Computed values

In the lab, unstrained HfO2 (phase not stated) shows a smallest direct gap of 5.9 eV.
Task: estimate the GW (G0W0@PBEsol) result for anatase hafnium dioxide ((001) biaxial strain, ε = +1%).
Answer: calculated E<sub>g</sub>^dir 6.613 eV

Q: What does HSE06@PBE give for ordered Sn<sub>0.625</sub>Ge<sub>0.375</sub>O (space group Cm) (at 1.5 GPa)?
A: The calculated E<sub>g</sub>^dir is 2.522 eV.

Q: What does r²SCAN give for a sheet of MoSSe (+1% biaxial strain in its plane)?
A: The directional harmonic mean hole mass ⟨1/m<sub>h</sub>*⟩⁻¹ is 2.569 m_e, the ΔE vs. the undeformed cell is 3.024 meV atom⁻¹ and the mean in-plane stress (σ<sub>xx</sub> + σ<sub>yy</sub>)/2 (negative in compression) is 1.549 N/m.

Q: What does r²SCAN give for ZrSi2-type hafnium disilicide?
A: The enthalpy of formation is -0.56 eV/atom.

Task: estimate the MS2 result for NbSiC<sub>2</sub> (space group P3m1) (+1.2% uniaxial deformation along [0001]).
Answer: N(E) within ~0.4 eV of E<sub>F</sub> 0.210 states/eV per atom

Q: What does GGA-PBEsol give for In2GaAsSb2 (space group Imm2)?
A: The calculated E<sub>g</sub> is 0.00 eV.

Experimentally, LiNbO3 (R-3c) at ambient pressure has a volume of 10.29 Å³/atom (diffraction).
Q: What does PET-OMat-S (machine-learned potential) give for paraelectric lithium metaniobate (at 3 GPa)?
A: The volume per atom is 10.8 Å3/atom.

Task: estimate the SevenNet-l3i5 (machine-learned potential) result for Sc<sub>3</sub>Tl (space group Pm-3m).
Answer: enthalpy of formation -0.22 eV/atom

Q: What does DFT-LDA give for VW<sub>2</sub>MoS<sub>8</sub> (space group P-6m2)?
A: The N(E) within ~0.4 eV of E<sub>F</sub> is 0.207 states/eV per atom and the largest single-site spin moment (m<sub>max</sub>) is 0.002 μ_B.

Q: What does GGA-PBE give for ordered Sn<sub>0.125</sub>Si<sub>0.875</sub>C (space group R3m) ((0001) biaxial strain, ε = -1%)?
A: The a-axis lattice constant is 3.125 Å, the c-axis lattice parameter is 62.36 Å, the theoretical density is 3.887 g/cc, the mean nearest-neighbor separation is 1.900 Å, the distance from silicon to the closest atom in its first coordination shell is 1.851 Å and the maximum first-shell bond length around silicon is 1.912 Å.

Q: What does PET-OMat-S (machine-learned potential) give for spinel Ni<sub>3</sub>O<sub>4</sub>?
A: The wavenumber of the lowest-lying optical phonon at the Brillouin zone centre (negative if imaginary) is 101.0 1/cm.

Q: What does GGA-PBE give for MgCoTi₂O₆ (space group R3) (+1.2% [1-100] uniaxial strain)?
A: The ⟨ε<sub>⊥</sub>⟩ is -0.392 %.

Task: estimate the GFN1-xTB (tight binding) result for NbW<sub>6</sub> (space group Fmmm).
Answer: volume per atom 16.9 Å3/atom

Q: What does GGA-PBE give for TiSiO<sub>4</sub> (titanium orthosilicate) (space group P-6m2) (+3% uniaxial deformation along [1-100])?
A: The wavenumber of the lowest-lying optical phonon at the Brillouin zone centre (negative if imaginary) is -50.57 1/cm.

In the lab, RbLaS2 (R-3m) shows a band gap of 3.84 eV (doped, band edge in photoluminescence excitation).
Task: estimate the GGA-PBEsol result for RbLaS₂ (space group R-3m) (+1.2% (10-10) biaxial strain).
Answer: calculated E<sub>g</sub> 2.50 eV

When Si3N4 (P31c) is measured, the volume is 10.49 Å³/atom (diffraction).
Q: What does GGA-PBEsol give for alpha-trisilicon tetranitride?
A: The volume per atom is 10.5 Å3/atom.

Q: What does GGA-PBE give for Sr6Ru2ZnO12 (space group C2/m)?
A: The distance from zinc to the closest atom in its first coordination shell is 2.073 Å and the maximum first-shell bond length around zinc is 2.116 Å.

Task: estimate the PET-OMat-S+D3(BJ) (machine-learned potential) result for aluminate sodalite Cd<sub>4</sub>Al<sub>6</sub>O<sub>12</sub>S.
Answer: volume per atom 15.2 Å3/atom

Q: What does DFT-LDA give for Co<sub>4</sub>Ni<sub>3</sub>Cu (space group Pmmm)?
A: The volume per atom is 10.2 Å3/atom.

Task: estimate the AM05 result for RbLaTi2S6 (space group P4/mmm).
Answer: N(E) within ~0.2 eV of E<sub>F</sub> 0.221 states/eV per atom

Q: What does MS2 give for Ba2SnTiO6 (space group P4/mmm) (at 2 GPa)?
A: The volume per atom is 13.2 Å3/atom.

Q: What does GGA-PBE give for ordered Ge<sub>0.75</sub>Si<sub>1.25</sub>C (space group Pm) (at 10 GPa)?
A: The volume per atom is 12.8 Å3/atom.

Task: estimate the GGA-PBE result for Cr7MoN8 (space group Cm) (+1.5% biaxial strain in the (001) plane) (remark: doubtful).
Answer: a-axis lattice constant 9.644 Å, b-axis length 5.570 Å, c-axis lattice parameter 5.132 Å, theoretical density 6.892 g/cc, mean nearest-neighbor separation 1.987 Å and distance from molybdenum to the closest atom in its first coordination shell 2.050 Å

Q: What does GGA-PBE give for TaCoSi (space group Pnma)?
A: The total magnetic moment per atom is 0.00 μB/atom.